crystal  symmetry  case  method  remark  result  lab value
DyCoSn2  P4/nmm  -  r2SCAN+rVV10  4f levels left out  calculated band-gap energy 0.00 eV  -
Bi3ScO6  R-3  (11-20) surface plane  r2SCAN  -  specific surface energy 0.28 J/m²  -
Ti8CN4  P-4m2  dilute Cu solute  r2SCAN  -  enthalpy of solution of Cu 1.81 eV; Cu solution enthalpy at saturation 1.83 eV; Cu-induced volume change per dopant atom 11.4 Å^3; solution enthalpy difference (at saturation minus from the element) 0.02 eV  -
Zr12Nb4C15O  R3m  NSP calculation  r2SCAN  -  crystallographic density Dx 6.89 g cm⁻³; crystal binding energy relative to isolated atoms 7.66 eV per atom; Fermi-level density of states 0.243 per eV per atom  -
ordered AgTe0.5Se0.5  Cm  -  r2SCAN+rVV10  -  crystallographic density Dx 6.75 g cm⁻³; energy relative to competing phases 88 meV atom⁻¹; crystal binding energy relative to isolated atoms 2.89 eV per atom; Fermi-level density of states 0.17 per eV per atom  -
ordered MgSe0.75S0.25  R3m  (11-20) surface plane  r2SCAN+rVV10  -  specific surface energy 0.65 J/m²  -
Ag12Zn11In12WSe36  Cm  -  r2SCAN+rVV10  -  magnetic moment 0.00 μ_B/atom  -
Zr4GaC3  P63/mmc  (10-12) surface plane  PBEsol  -  vacuum work function 3.35 eV  -
Ti2Ni-type Mg2Pd  -  (111) surface plane  RPBE  -  O adsorption energy (RPBE) -1.33 eV; *CO adsorption energy ΔE from RPBE -0.38 eV; relative adsorption energy Ead(O) − Ead(CO) at the RPBE level -0.95 eV  -
Ca3CoRhO6  C2/c  -  r2SCAN+U  -  formation enthalpy -2.33 eV per atom  -
Ru2AlGe  Fm-3m  -  r2SCAN  -  atomic volume 13.3 Å³/atom  -
Cu5Ga9Se16  P-4m2  -  r2SCAN  -  bulk elastic modulus 57 GPa  -
Cu7Ag2  I4/mmm  -  r2SCAN  -  atomic volume 12.8 Å³/atom  -
Ti3Zn2N  P4132  (211) surface plane  r2SCAN+rVV10  -  vacuum work function 3.66 eV  -
Ac7Rh5  C2/m  (201) surface plane  r2SCAN  -  specific surface energy 0.72 J/m²  -
VNi2Ir  I-4m2  (111) surface plane, NSP calculation  r2SCAN  -  specific surface energy 2.84 J/m²  -
Th2In  I4/mcm  (001) surface plane  r2SCAN+rVV10  -  specific surface energy 1.40 J/m²  -
Y5Co2Au  I4/mcm  -  r2SCAN  -  magnetic moment 0.00 μ_B/atom  -
ScCuGe  P-62m  (21-31) surface plane  r2SCAN  -  specific surface energy 1.60 J/m²  -
β-Ga2Se3  -  -  r2SCAN+rVV10  -  shear modulus G 25 GPa; Young's modulus 61 GPa  Ga2Se3 (F-43m): Young's modulus = 60.5 GPa (Berkovich nanoindentation)
ThNCl  P4/nmm  -  HSE06  -  calculated min. direct gap 3.92 eV; calculated band gap with SOC 3.54 eV  band gap = 3.79 eV (UV-vis diffuse reflectance)
ordered GaSe0.5S2.5  P1  (01-1) surface plane  r2SCAN+rVV10  perhaps lowered by a distortion  specific surface energy 0.37 J/m²  -
Sc3Ir2In3  P-62m  -  r2SCAN, for its lowest face  -  E_surf 1.25 J/m²; work function 4.00 eV  -
TaRu3  P-6m2  -  revTPSS  -  calculated band-gap energy 0.00 eV  -
columbite-type MgV2O6  Pbcn  -  SCAN  -  formation enthalpy -2.70 eV per atom  MgV2O6 (C2/m): formation enthalpy = -2208.3 kJ/mol (298 K)
LaSm3Fe4O12  Pm  (12-1) surface plane  r2SCAN+U  -  specific surface energy 1.27 J/m²  -
Sr2(PO4)I  P21/c  -  HSE06  -  calculated min. direct gap 5.37 eV; calculated band gap with SOC 5.09 eV  -
Ti4GeN2  P63/mmc  -  r2SCAN  -  formation enthalpy -1.37 eV per atom  -
Hf3Ni4Ge2Si2  Immm  -  r2SCAN  -  mean energy for a set of vacant lattice sites 1.65 eV  -
Cu2MgSiTe4  I-42m  -  HSE06  -  calculated min. direct gap 1.65 eV; calculated band gap with SOC 1.35 eV  -
Y6C2N  C2/m  -  LDA  -  shear modulus G 28 GPa; Young's modulus 75 GPa  -
Cu2ZnSiSeS3  Pc  -  r2SCAN  -  magnetic moment 0.00 μ_B/atom  -